Within MEAM (force field), NiFe3Co4 (P-6m2, no. 187) is found to have an elastic constant C44 of 75.26 GPa, a highest zone-centre vibration of the computed cell of 314.7 cm⁻¹, a Poisson's ratio (Hill average) of 0.337, a longitudinal speed of sound in a polycrystal of 6.053 km/s, a transverse speed of sound in a polycrystal of 3.001 km/s and an elastic Debye temperature of 446.1 K.
Within PBEsol, a thin (001)-oriented layer of ZnSr (t ≈ 12 Å, outermost Zn atoms replaced with Hg) is found to have a mean distance to the nearest neighbour of 2.944 Å, a height between the outermost atoms of 10.94 Å and a distance from a replaced site to the nearest atom of the rest of the film of 2.683 Å.
FeSc5 (P-1, no. 2) was studied in PBEsol, where its calculated band gap equals 0.00 eV.
Within WC, the VTiO4(1 1 0) surface (Pmma, no. 51) (d_slab = 4.0 Å) is found to have a work function of 4.18 eV.
Within r²SCAN+D3(BJ), a freestanding sheet of AgNCO (P21/m, no. 11) (3L) is found to have an electron effective mass of 1.40 electron masses.
An Al substitutional on Ge (Al_Ge) (site 3 of 3) in Co6LiGe6 (P-31m, no. 162) (substitution level 1/18) was studied in r2SCAN, where its lattice constant a equals 5.001 Å, its lattice constant c equals 7.569 Å, its mean distance from the doped site to its 8 nearest neighbours equals 2.593 Å and its change in volume per atom equals -0.047 %.
Ca substituting for Mg in MgSc3Ir2 (P4/mmm) (1 in 4) was studied in EV93, where its density of states within about 0.4 eV of the Fermi level equals 0.618 states/eV per atom.
Ag2TeI4 (I4/m, no. 87) was studied in PBEsol, where its formation energy equals -0.31 eV per atom.
Within PBEsol, CdPb4TeS4 (Immm, no. 71) is found to have a formation energy of -0.47 eV per atom.
the AlFe6Si5(0 0 1) surface (Immm, no. 71) (d_slab = 5.8 Å) was studied in LDA, where its work function equals 5.06 eV.
Within r2SCAN, the AlAg5(0 1 0) surface (Cmmm, no. 65) (d_slab = 12.1 Å) is found to have a surface energy of 1.04 J/m².
Y4SiSbTe2 (P2/m) was studied in PBEsol, where its bulk modulus equals 66 GPa.
Nb5SnGe2 (Fmmm) was studied in r²SCAN+SOC, where its density of states within about 0.4 eV of the Fermi level equals 0.419 states/eV per atom.
silver niobate (Pm-3m, no. 221) was studied in GW (G0W0 from r²SCAN), where its calculated band gap equals 2.45 eV. As measured, AgNbO3 (Pbcm) has a band gap of 2.8 eV (polycrystal, UV-vis absorption).
Within HSE06, the alpha-cristobalite silica(1 0 1) surface (d_slab = 12.3 Å) is found to have a calculated band gap of 7.33 eV. In experiments on bulk SiO2 (quartz, P3121), the band gap is 9.0 eV (approximate).
Zn4La (Cmcm, no. 63) was studied in r2SCAN, where its formation energy equals -0.37 eV per atom. Measurements on it find a formation enthalpy of -162 kJ/mol (powder, 298 K, solution calorimetry in liquid tin).
Within PBEsol, the Pb2HgBr4(0 0 1) surface (C2/m, no. 12) (d_slab = 14.4 Å) is found to have an ionization energy of 6.34 eV.
Within rMS-RPBEl, a neutral vacant Sn site (Va_Sn) (12-fold site) in Sn7Pd4Sr3 (P-1, no. 2) (28-atom simulation cell) is found to have a density of states within about 0.4 eV of the Fermi level of 0.459 states/eV per atom.
the CuGeAsS(11-20) surface (R3m, no. 160) (d_slab = 9.6 Å) was studied in HSE06, where its calculated smallest direct gap equals 1.026 eV.
Within WC, the (101) surface of Hf3Zn2 (P4/mmm) (9.5 Å film) is found to have a density of states within about 0.2 eV of the Fermi level of 0.899 states/eV per atom.
ZnSb2 (P21/c, no. 14) was studied in LDA (remark: doubtful: it includes the strain energy of another functional's geometry), where its formation energy equals 0.04 eV per atom.
V3NbO10 (Pm, no. 6) was studied in SOGGA (remark: doubtful: it includes the strain energy of another functional's geometry), where its energy of mixing from V2O5 and Nb2O5 in the Pmmn structure equals 15.92 meV/atom.
Within r2SCAN, the Mg2Ca6N(1 1 1) surface (Fm-3m, no. 225) (d_slab = 11.8 Å) is found to have a density of states within about 0.2 eV of the Fermi level of 0.867 states/eV per atom.
Within PBEsol, HgZn2SeTe2 (Pm) is found to have a bulk modulus of 50 GPa.
Within PBEsol, a neutral vacant Sn site (Va_Sn) (site 1 of 3) in ordered Sn0.1875Si0.8125 (Cm, no. 8) (silicon-rich, 48 atoms/cell) (remark: doubtful) is found to have a formation energy of 2.54 eV.
Within HSE06, a neutral Li-on-Tl antisite defect (Li_Tl) in TlLiNa2Cl6 (R3, no. 146) (40-atom simulation cell) is found to have a calculated widest gap near the Fermi level of 3.398 eV and a calculated gap between filled and empty levels of 2.769 eV.
Within HSE06+D3, alpha-arsenic tritelluride (C2/m, no. 12) is found to have a calculated band gap of 0.74 eV. Measurements on it find a band gap of 1.0 eV (298 K).
Within r2SCAN, the Mo2CSi(11-20) surface (P-6m2, no. 187) (d_slab = 4.4 Å) is found to have a density of states within about 0.2 eV of the Fermi level of 0.669 states/eV per atom.
Within PBEsol, a Ga substitutional on Si (Ga_Si) (10-fold site) in Ce5Si3 (I4/mcm, no. 140) (substitution level 1/12) is found to have a density of states within about 0.4 eV of the Fermi level of 3.320 states/eV per atom, a spin polarisation near the Fermi level of 34.96 %, a net spin moment of the cell of 14.18 μB and a largest spin moment on one atom of 0.566 μB.
Within HISS, the Co6FeMn5(0 1 0) surface (Cmmm, no. 65) (d_slab = 6.0 Å) is found to have a magnetic moment of 2.81 μB per atom.
Within WC, the (10-10) surface of PdAuSb2 (P-3m1) (3.7 Å film) is found to have a calculated band gap of 0.00 eV.
Within r²SCAN+SOC, the ordered W0.625Mo0.375(1 1 0) surface (P4/mmm, no. 123) (d_slab = 4.4 Å) is found to have a work function of 4.55 eV.